DFT results

ZrSn2O6 in #162 (on the lattice of ZrGe2O6) was studied in evGW0@PBEsol, where its calculated bandgap energy equals 7.1 eV.
In experiments on PdSn2 (tetragonal, I41/acd), the Debye temperature is 172.2 K (calorimetric, low-temperature heat capacity). Within PBEsol, PdSn2 in Pnnm is found to have a longitudinal sound speed in the polycrystalline material of 3.930 km s⁻¹, an isotropic aggregate V_S of 1.951 km s⁻¹ and a θ_D from the mean sound velocity of 232.3 K.